Computed values

| Compound | Space group | Theory | Result | experimental value |
|---|---|---|---|---|
| (11$\bar{2}$0)-oriented rhombohedral Sr$_{4}$RuO$_{6}$ surface | R$\bar{3}$c | r²SCAN | ionization potential 2.18 eV | - |
| Magnéli phase V$_{7}$O$_{13}$ | - | r²SCAN | formation energy from the elements -2.66 eV per atom | formation enthalpy = -4811.5 kJ/mol, or -2.4934 eV/atom (298 K) |
| Ni2HfZrS6 | R3m | r2SCAN+rVV10 | crystallographic density D$_{x}$ 4.83 g/cm³; decomposition energy (negative if stable) 50 meV/atom; cohesive energy per atom 5.33 eV per atom; electronic DOS g(E$_{F}$) 0.39 per eV per atom | - |
| LiAlSe2 (lithium aluminum selenide) | I-42d | HSEsol | calculated minimum direct band gap 3.80 eV; calculated electronic band gap E$_{g}$ with SOC included 3.70 eV; crystallographic density D$_{x}$ 3.51 g/cm³; decomposition energy (negative if stable) -75 meV/atom | LiAlSe2 (Pna21): band gap = 3.6 eV (powder, optical band gap) |
| TiNb3C4 | Cmmm | r²SCAN | crystallographic density D$_{x}$ 7.08 g/cm³; decomposition energy (negative if stable) 1 meV/atom; cohesive energy per atom 7.55 eV per atom; electronic DOS g(E$_{F}$) 0.36 per eV per atom | - |
| orthorhombic Zn$_{4}$In$_{2}$AsPTe$_{4}$ | Pmm2 | HSE06 | calculated E$_{gap}$ 1.65 eV | - |
| Cu2PF | P6/mmm | r2SCAN+rVV10 | average volume per atom 16.8 Å3/atom | - |
| MgGaAt5 | C2/m | r2SCAN+rVV10 | average volume per atom 44.2 Å3/atom | - |